formula	space group	case	functional	result	measured
Cd2PI	I-42d	(110) surface	r2SCAN+rVV10	surface energy 0.4 J/m2	-
Se8S	P2/c	-	HSE06	theoretical band gap 1.6 eV	-
BeZr₆I₁₂	R3̄, rhombohedral	temperature: 300	Boltzmann equation in PET-MAD, on a structure that the potential relaxed and DFT didn't	share of the lattice thermal conductivity that is tunnelling between modes at 300 K by the Boltzmann equation in a learned potential 9.00 %; share of the heat-carrying phonons' scattering that is by four-phonon collisions at 300 K by the Boltzmann equation in a learned potential 10.0 %; free path beyond which half of the heat is carried at 300 K by the Boltzmann equation in a learned potential 30.5 nm; lattice thermal conductivity along a at 300 K by the Boltzmann equation in a learned potential 0.79 W/(m K); lattice thermal conductivity along b at 300 K by the Boltzmann equation in a learned potential 0.79 W/(m K); lattice thermal conductivity along c at 300 K by the Boltzmann equation in a learned potential 0.63 W/(m K)	-
Re2SeS3	P-1	-	HSE06	theoretical band gap 1.6 eV	-
CuMg₁₄AlO₁₆	Pmmm, orthorhombic	-	HSE06	theoretical band gap 2.7 eV	-
SrGa₂As₂O	R3m, rhombohedral	-	r2SCANh	net moment 0.0 μB/atom	-
KGeSb	R-3m	-	r2SCAN+rVV10	bulk modulus 31 GPa	-
SrPbZnWO6	I-4	gap: HSE06, wavelength: 248, period: 100, width: 30, height: 150	Meep, on PBEsol with the gap of HSE06	wire-grid extinction ratio at 248 nm 31.7 dB; wire-grid transmittance at 248 nm 33 %	-
Ba4GeAs4	P-43n	temperature: 300	r2SCAN	lattice thermal conductivity along c at 300 K by the Boltzmann equation in r2SCAN 1.26 W/(m K)	-
(112̄2) four-layer hexagonal BaRuO₃ surface	-	-	r2SCAN	surface energy 1.1 J/m2	-
SnGe3Se4	R3m	-	r2SCAN+rVV10	shear modulus 24 GPa; Young's modulus 59 GPa	-
B₇O₆N₃	Cm, monoclinic	-	r2SCAN+rVV10	net moment 0.0 μB/atom	-
In₂Si₂O₇	P2₁/c, monoclinic	-	r2SCANh	energy of formation -2.5 eV/atom	-
hexagonal Laves phase MgCo₂	-	-	r2SCAN	density 5.97 g/cm³; energy above competing phases 24 meV/atom; cohesive energy 3.70 eV/atom; states at Fermi level 0.78 per eV per atom	-
LiLaSn₃Te₅	R3m, rhombohedral	-	r2SCAN	shear modulus 15 GPa; Young's modulus 38 GPa	-
HfIr₃H	Pm3̄m, cubic	gap: HSE06, wavelength: 365, period: 100, width: 30, height: 150	Meep, on r2SCAN	wire-grid extinction ratio at 365 nm 50.9 dB; wire-grid transmittance at 365 nm 55 %	-
CsAlO₂	Cmce, orthorhombic	-	r2SCAN0	theoretical least direct gap 6.77 eV; density 4.35 g/cm³; energy above competing phases 37 meV/atom	-
LiAgCuAlSe₄	I4̄, tetragonal	-	r2SCAN+rVV10	contrast of the reflectance between polarisations at 1064 nm 12 points	-
CaV2O4	Fddd	-	r2SCAN+U	largest atomic moment 1.55 μB; magnetisation 0.00 T; lead of parallel spins over the best other order -2 meV per magnetic atom	CaV2O4 (low-temperature monoclinic distorted CaFe2O4 type, P21/c): ordered moment 1.3 μB (single crystal, for V, 4.2 K, zero-field 51V NMR)
La₂Ti₂O₇	P2₁, monoclinic	-	r2SCANh	volume 13 Å³/atom	volume 12.65 Å³/atom (diffraction)
beta-SrBr2	Fm-3m	-	r2SCAN	net moment 0.0 μB/atom	-
Cs2GeCl3F	Pnma	-	r2SCAN	bulk modulus 14 GPa	-
SrB₂O₄	R3̄c, rhombohedral	-	r2SCAN+rVV10	energy of formation -2.9 eV/atom	-
Zr2Si3	I-4m2	-	r2SCAN	volume 17 Å³/atom	-